DFT results

In the lab, LaOBr (P4/nmm) shows a volume of 21.31 Å³/atom (diffraction). tetragonal lanthanum oxide bromide (LaOBr) (space group P4/nmm) was studied in r2SCAN+rVV10, where its volume equals 21 Å³/atom.